First-principles data

PBE+U gives triclinic cobalt metavanadate a largest spin moment on one atom of 2.700 μB. As measured, CoV2O6 (C2/m) has an ordered moment of 4.77 μB (for Co, 4 K, neutron powder diffraction).

PBE gives CoSnO3 (space group R-3) (remark: not the ground state) a largest spin moment on one atom of 2.538 μB.

PBE+U gives tetragonal Gd2AgGa2Al5 (space group No. 99) a largest spin moment on one atom of 6.940 μB.

r²SCAN+rVV10 predicts that MoReTe4 (space group P-6m2) (at 2 GPa) (remark: doubtful) has a largest spin moment on one atom of 1.012 μB.

PBE predicts that orthorhombic Fe2GaO4 (space group No. 74) (-1.2% equibiaxial strain in (001)) has a largest spin moment on one atom of 3.292 μB, an energy relative to the unstrained cell of 1.752 meV/atom and a mean in-plane stress, positive in tension of -2.235 GPa.

r2SCAN predicts that a 2D slab of nickel chloride (NiCl2) (under an in-plane biaxial strain of -1.2%) has a largest spin moment on one atom of 1.590 μB, an energy relative to the unstrained cell of 2.376 meV/atom and a mean in-plane stress, positive in tension of -0.932 N/m.

r2SCAN gives cubic Ni2Mn2O7 (space group No. 227) a largest spin moment on one atom of 3.980 μB.

r2SCAN gives monoclinic LiCr3O2F6 (space group No. 14) a largest spin moment on one atom of 2.860 μB.

LAK gives monoclinic Mn3SSe2 (space group No. 12) (+3% equibiaxial strain in (010)) a largest spin moment on one atom of 4.335 μB.

PBE+U predicts that Ni3ZnMn4O12 (space group R-3) has a largest spin moment on one atom of 3.180 μB.

PBE gives rhombohedral Ba2LaRuO6 (space group No. 148) (at 1.5 GPa) a largest spin moment on one atom of 1.984 μB. In experiments on Ba2LaRuO6 (P-1) at ambient pressure, the ordered moment is 1.96 μB (powder, for Ru, neutron diffraction).

PBE+U gives a 2D slab of chromium sulfide bromide (CrSBr) (in-plane uniaxial ε = -1.2%, ⊥ shortest lattice translation) a largest spin moment on one atom of 2.971 μB.

PBE gives La2TiBiO6 (space group R3) a largest spin moment on one atom of 0.347 μB.

PBE+U gives cubic SrCo3Sn4O12 (space group No. 204) a largest spin moment on one atom of 2.700 μB.

PBE gives hexagonal NbWCo6 (space group No. 187) (alternating spin-up and spin-down (0001) planes) a largest spin moment on one atom of 0.001 μB and an energy relative to the ferromagnetic start of 1.03 meV per Co atom.

PBEsol gives MnInO3 (space group R3) (at 4 GPa) a largest spin moment on one atom of 3.715 μB. Experiment gives MnInO3 (hexagonal manganite, P63cm) at ambient pressure an ordered moment of 3.25 μB (for Mn, 1.5 K, neutron powder diffraction).